At the r2SCAN level, NbBiTe₄ (No. 74) (-1% biaxial strain in the (010) plane) shows a lattice constant a of 7.592 Å, a lattice constant b of 9.009 Å, a lattice constant c of 12.07 Å, a density of 6.535 g/cm³, a mean distance to the nearest neighbour of 2.859 Å and a shortest distance from Te to its first shell of neighbours of 2.811 Å.

According to PBE+U, BiV₇O₁₂ (No. 8) has a lattice constant a of 10.72 Å, a lattice constant b of 7.713 Å, a lattice constant c of 7.558 Å and a β of the conventional cell of 134.3 °.

At the rev-vdW-DF2 level, W₄Se₃Te₅ (No. 156) (+0.8% biaxial strain in the (0001) plane) shows a lattice constant a of 3.474 Å, a lattice constant c of 27.32 Å, a density of 9.364 g/cm³, a mean distance to the nearest neighbour of 2.652 Å, a shortest distance from W to its first shell of neighbours of 2.573 Å and a longest distance from W to its first shell of neighbours of 2.736 Å.

At the PBEsol level, Cd₃S₂Se (No. 12) (-2.4% biaxial strain in the (001) plane) shows a lattice constant a of 16.48 Å, a lattice constant b of 3.786 Å, a lattice constant c of 7.939 Å, a density of 6.593 g/cm³, a mean distance to the nearest neighbour of 2.637 Å and a shortest distance from Se to its first shell of neighbours of 2.635 Å.

According to PBE, Hf2N (P42/mnm) (+3% uniaxial strain along [001]) has a lattice constant a of 5.309 Å, a lattice constant c of 3.352 Å, a density of 13.04 g/cm³, a mean distance to the nearest neighbour of 2.214 Å, a shortest distance from N to its first shell of neighbours of 2.214 Å and a longest distance from N to its first shell of neighbours of 2.276 Å.

At the PBE level, orthorhombic tridymite (SiO2) (C2221) (-2.4% uniaxial strain along [100]) shows a lattice constant a of 4.927 Å, a lattice constant b of 8.935 Å, a lattice constant c of 8.312 Å, a density of 2.181 g/cm³, a mean distance to the nearest neighbour of 1.621 Å and a shortest distance from Si to its first shell of neighbours of 1.616 Å. Experiment gives SiO2 (C2221) a = 5.034, b = 8.755, c = 8.212 Å (diffraction, on the paper's own axes). Experiment gives unstrained SiO2 (α-tridymite, C2221) a density of 2.26 g/cm³ (natural mineral).

At the r2SCAN level, ZnCdSSe (No. 156) (-0.75% biaxial strain in the (0001) plane) shows a lattice constant a of 4.029 Å, a lattice constant c of 13.54 Å, a density of 5.038 g/cm³, a mean distance to the nearest neighbour of 2.448 Å, a shortest distance from Zn to its first shell of neighbours of 2.323 Å and a longest distance from Zn to its first shell of neighbours of 2.465 Å.

According to PBE, δ-molybdenum mononitride (No. 186) (+1% uniaxial strain along [0001]) has a lattice constant a of 5.728 Å, a lattice constant c of 5.729 Å, a density of 8.973 g/cm³, a mean distance to the nearest neighbour of 2.154 Å, a shortest distance from Mo to its first shell of neighbours of 2.138 Å and a longest distance from Mo to its first shell of neighbours of 2.238 Å. In the lab, unstrained MoN (hexagonal) shows a density of 9.18 g/cm³ (theoretical (full) density). In the lab, unstrained MoN (hexagonal, P63mc) shows a = 5.725, c = 5.608 Å (superstructure cell with doubled axes).

At the LDA level, lithium gallium oxide (LiGaO₂) (No. 123) shows a lattice constant a of 2.911 Å, a lattice constant c of 3.769 Å, a density of 5.651 g/cm³, a mean distance to the nearest neighbour of 1.885 Å, a shortest distance from Li to its first shell of neighbours of 1.885 Å and a longest distance from Li to its first shell of neighbours of 2.058 Å. In the lab, LiGaO2 (phase not stated) shows a density of 4187 kg/m³, or 4.187 g/cm³ (single crystal, orthorhombic 2mm).

At the PBEsol level, AlY₂InN₄ (No. 156) (P3m1 order with 40% unlike pairs) shows a lattice constant a of 3.596 Å, a lattice constant c of 10.97 Å, a density of 5.076 g/cm³ and a mean distance to the nearest neighbour of 2.082 Å.

According to PBEsol, Re₂Hf (No. 194) (+0.75% biaxial strain in the (0001) plane) has a lattice constant a of 5.263 Å, a lattice constant c of 8.500 Å, a density of 17.95 g/cm³, a mean distance to the nearest neighbour of 2.723 Å, a shortest distance from Re to its first shell of neighbours of 2.548 Å and a longest distance from Re to its first shell of neighbours of 2.715 Å. Experimentally, unstrained Re2Hf (C14, P63/mmc) has a = 5.239, c = 8.584 Å.

According to PBE, Al₃GaB₂N₆ (No. 156) has a lattice constant a of 2.973 Å, a lattice constant c of 14.57 Å, a density of 3.819 g/cm³ and a mean distance to the nearest neighbour of 1.735 Å.